Computed values

D1a WNi4(110) surface (12.0 Å film) was studied in DFT-PBEsol, where its density of electronic states g(E) within roughly 0.2 eV on either side of the Fermi level equals 0.987 states/eV per atom. Within PBE+D3(BJ), a neutral Zn-on-Cu antisite in CuZnCl4 in P-4m2 (24-atom cell) (remark: doubtful) is found to have a density of electronic states g(E) within roughly 0.4 eV on either side of the Fermi level of 0.433 states/eV per atom, a spin polarisation of the electronic states near the Fermi level of -50.27 % and a net spin magnetization integrated over the cell of 2.86 μ_B. Within r²SCAN+D3(BJ), Li_Hg (site 1 of 2) in Mg3Hg2ZnS6 in P3m1 (1 in 6) is found to have an energy of substitution of -1.13 eV. Within PBE+D3(BJ), a 2D sheet of ordered Hf0.5Zr0.5S2 in P2/m (1 layer) is found to have an energy of cleavage of 0.40 J/m2. Sc2InGaO6 in R3 was studied in DFT-r2SCAN, where its E_form equals -2.86 eV/atom. A 2D sheet of MoSeTe in P-3m1 (3 layers) was studied in PBE+D3(BJ) (remark: doubtful), where its ionisation energy equals 4.82 eV. Within PET-OMat-S (machine-learned potential), ordered Al4.5In1.5S7 in Pm is found to have a highest Gamma-point phonon wavenumber of the calculated cell of 453.7 cm⁻¹. BiSeI in Pnma was studied in AM05 (remark: doubtful: it relaxed to a cell whose proportions differ from the given one's by over 8%), where its E_form equals -0.47 eV/atom. In the lab, it shows a formation enthalpy of -0.3548 eV/atom (powder, 298 K, EMF of concentration cells). Neutral N_i in LiTi3Se6 in P-3m1 (30-atom cell, from the pure elements) was studied in rev-vdW-DF2 (remark: doubtful: it includes the strain energy of another functional's geometry), where its formation energy E_f equals 0.79 eV. Within DFT-PBEsol, MgGe3O4 in P21/m is found to have a density of 4.873 g/cc, an average nearest-neighbor distance of 1.953 angstrom, a cell length a of 4.191 angstrom, a lattice parameter b of 3.989 angstrom, a unit cell dimension c of 12.62 angstrom and an angle β between the conventional lattice vectors a and c of 98.46 degrees. Within SevenNet-l3i5 (machine-learned potential), Bi_Sb in Li2PtSb in F-43m (1 in 8) is found to have an energy of substitution of 0.54 eV. Within HSE06@PBE, antifluorite Li2Se(111) surface in Fm-3m (17.4 Å film) is found to have an electron affinity of 1.13 eV. A 2D sheet of 2H-SnS2 in P-3m1 (4 layers) was studied in MACE-MPA-0+D3(BJ) (machine-learned potential), where its energy of cleavage equals 0.35 J/m2. ullmannite-type PdSbS(001) surface (9.4 Å film) was studied in DFT-r2SCAN (remark: doubtful: it includes the strain energy of another functional's geometry), where its surface energy equals 0.52 J/m2. Within rVV10, a sheet of PbSnS2 in Amm2 (3 layers) (remark: doubtful) is found to have an ionisation energy of 3.25 eV. Ge2Bi2S5 in Cm was studied in DFT-r2SCAN, where its E_form equals -0.28 eV/atom. Within PET-OMAD-S (machine-learned potential), the (010) surface of In2GaP3 in Imm2 (12.1 Å film) is found to have a surface energy of 0.74 J/m2. Within DFT-r2SCAN, a 2D sheet of TiGaCl6 in R3 (1 layer) is found to have a calculated VBM–CBM gap of 0.35 eV. HfNbAlC in P-3m1 was studied in DFT-PBE, where its E_form equals -0.65 eV/atom. Within DFT-PBEsol, rock-salt NiO(001) surface (10.2 Å film) (remark: not the ground state) is found to have an average nearest-neighbor distance of 1.984 angstrom. O substituting for N (site 2 of 4) in α-Si3N4 in P31c (1 in 16) was studied in mBJ, where its net spin magnetization integrated over the cell equals 0.944 μ_B and its maximum local spin moment equals 0.082 μ_B. Within PET-OMAD-S (machine-learned potential), CuAu-ordered AlGaAs2 in P-4m2 is found to have an average volume per atom of 22.8 Å^3/atom. InAlSbP in Cm was studied in DFT-HSE06 (remark: doubtful: it includes the strain energy of another functional's geometry), where its mixing energy relative to InAlSb2 and InAlP2 in the R3m structure equals 23.26 meV atom⁻¹. The (001) surface of TiB in Pnma (4.5 Å film) was studied in revPBE (remark: doubtful: it includes the strain energy of another functional's geometry), where its surface energy equals 3.05 J/m2. Within HSE06@PBE, AgLiS(100) surface in Cmcm (4.5 Å film) is found to have an ionisation energy of 6.28 eV. SiO2(010) surface in Cc (4.4 Å film) was studied in DFT (LDA) (remark: doubtful: it includes the strain energy of another functional's geometry), where its surface energy equals 0.64 J/m2. When SiO2 (phase not stated) is measured, the mean surface energy is 0.287 J/m². The (10-11) surface of AuCu4 in R-3m (4.6 Å film) was studied in MACE-MPA-0 (machine-learned potential), where its surface energy equals 1.12 J/m2. Experimentally, Cu0.8Au0.2 (alloy) has a mean surface energy of 1.16 J/m² (1123 K). Within mBJ, Cd2MgZn3O6 in P1 is found to have a harmonic mean of the directional hole effective masses of 1.255 m0. The (100) surface of eta2-AlCu in C2/m (18.9 Å film) was studied in DFT-r2SCAN, where its density of electronic states g(E) within roughly 0.2 eV on either side of the Fermi level equals 0.227 states/eV per atom. Within DFT-PBE, Zr2TiSiO8 in I-4m2 is found to have a c33 of 398.9 GPa, a c44 of 53.78 GPa, an isotropic Poisson ratio (VRH) of 0.337, a v_L (polycrystal) of 8.029 km/s, a shear sound speed (polycrystalline) of 3.985 km/s and a Debye temperature from elastic constants of 583.4 K. The (001) surface of MnP in Pnma (8.7 Å film) was studied in DFT-PBEsol (remark: doubtful), where its workfunction equals 5.06 eV. Within PET-OMat-S (machine-learned potential), Al_Zn in ordered Mg0.75Zn0.25O in Pm-3m (1 in 8) is found to have an energy of substitution of -2.35 eV.